First-principles data

- Hf₄S₂Se₈Ti (P3m1, trigonal): PBE+D3(BJ) mean atomic volume 23.0 A^3/atom
- 1T-hafnium(IV) sulfide, uniaxial [11̄00] strain of -1%: MACE-MPA-0+D3(BJ) (machine-learned potential) mean atomic volume 21.5 A^3/atom
- SSe₂TeZn₄ (Pmm2, orthorhombic): MACE-MPA-0 (machine-learned potential) mean atomic volume 24.3 A^3/atom
- MgO₈Zn₇ (R3m, rhombohedral), (101̄0)-plane biaxial strain: -1%: rigid-ion Morse (force field) mean atomic volume 11.6 A^3/atom
- beta-B₄LaO₁₂Sc₃: MACE-MPA-0+D3(BJ) (machine-learned potential) mean atomic volume 11.2 A^3/atom; vs measured: B4LaO12Sc3 (Cc): volume 11.10 Å³/atom (diffraction)
- C₅Ge₆Si (Cm, monoclinic), under an applied pressure of 8 GPa: SevenNet-0 (machine-learned potential) (remark: doubtful: it relaxed to a cell whose proportions differ from the given one's by over 8%) mean atomic volume 12.5 A^3/atom
- Ho₂Mn₄Si₇Ti₂ (I4/mmm, tetragonal): GGA-PBE mean atomic volume 14.8 A^3/atom
- CGe₃Si₂Sn₂ (R3m, rhombohedral): SCAN mean atomic volume 22.0 A^3/atom
- CdN₂Zr (R3̄m, rhombohedral): GGA-PBE mean atomic volume 13.1 A^3/atom
- C₆Si₅Sn (R3, rhombohedral): GFN1-xTB (tight binding) mean atomic volume 11.6 A^3/atom
- 2H-metallic silver, (112̄0)-plane biaxial strain: +0.75%: GGA-PBEsol mean atomic volume 16.8 A^3/atom; vs measured: unstrained Ag (P63/mmc): volume 17.81 Å³/atom (diffraction)
- Ni₂Pd (P6₃/mmc, hexagonal): EAM (force field) mean atomic volume 12.9 A^3/atom
- rock-salt silver monofluoride: r2SCAN+D4 mean atomic volume 14.7 A^3/atom; vs measured: volume 14.89 Å³/atom (diffraction)
- GaInSe₂ (P6̄m2, hexagonal): PBE+D3(BJ) mean atomic volume 26.7 A^3/atom
- CuHg₃S₄ (Pmm2, orthorhombic), (010)-plane biaxial strain: -2%: GGA-PBEsol mean atomic volume 22.4 A^3/atom
- Cu₆PtRh (P6̄m2, hexagonal): SevenNet-l3i5 (machine-learned potential) mean atomic volume 12.7 A^3/atom